Calculated properties

Q: What does DFT (LDA) give for a two-dimensional structure of WSSe (No. 164) (1 layer) (remark: doubtful)?
A: The IP is 5.74 eV.

Task: estimate the DFT-PBEsol result for the (100) surface of Cu2GaBS4 (I-4) (12.7 Å film).
Answer: ⟨d<sub>NN</sub>⟩ 2.030 Å, film thickness measured between the outermost atomic centers 12.84 Å and closest atom–atom distance 1.801 Å

Q: What does HSE06@PBE give for SnGeSi<sub>4</sub>O<sub>12</sub> (No. 5)?
A: The calculated band gap is 5.52 eV.

Q: What does DFT-r2SCAN give for a neutral P vacancy (next to 3 Al and 1 Ga) in GaAlP2 (R3m) (28-atom cell)?
A: The M<sub>tot</sub> per cell is 1 μ_B and the largest on-site spin moment is 0.179 μ_B.

Task: estimate the PW91 result for a (001) surface slab of CoPtNi (about 13 Å thick ({0001} on the underlying hexagonal axes)).
Answer: DOS near E<sub>F</sub> (about ±0.2 eV) 1.243 states/eV per atom, spin polarization P close to the Fermi level -67.53 % and largest on-site spin moment 1.927 μ_B

Q: What does SevenNet-0 (machine-learned potential) give for SrCaGaTaO6 (I-4)?
A: The E<sub>form</sub> is -2.78 eV per atom.

Q: What does PBE+D3 give for beta-trisilicon tetranitride (remark: doubtful: it includes the strain energy of another functional's geometry)?
A: The E<sub>form</sub> is -1.17 eV per atom.
Experiment gives it a formation enthalpy of -828 kJ/mol, or -1.226 eV/atom (powder, 298.15 K, fluorine combustion calorimetry).

Task: estimate the DFT-PBEsol result for a (110)-oriented surface of Pt<sub>2</sub>GeSi (No. 99) (9.8 Å film).
Answer: γ<sub>surf</sub> 0.79 J m⁻²

Q: What does DFT-PBE give for a (11-20)-oriented surface of CoPdNi (No. 156) (3.9 Å film)?
A: The vacuum work function is 4.56 eV.

Task: estimate the DFT-PBE result for a (11-20)-oriented surface of WMo<sub>2</sub> (No. 164) (11.2 Å film).
Answer: vacuum work function 4.59 eV

Task: estimate the PET-OMAD-S (machine-learned potential) result for MgSn<sub>2</sub>Br<sub>6</sub> (No. 162).
Answer: E<sub>form</sub> -1.07 eV per atom

Task: estimate the vdW-DF-C09 result for a (0001)-oriented surface of Mn<sub>3</sub>Sn (No. 194) (6.4 Å film).
Answer: DOS near E<sub>F</sub> (about ±0.2 eV) 1.409 states/eV per atom, spin polarization P close to the Fermi level 4.84 % and largest on-site spin moment 2.390 μ_B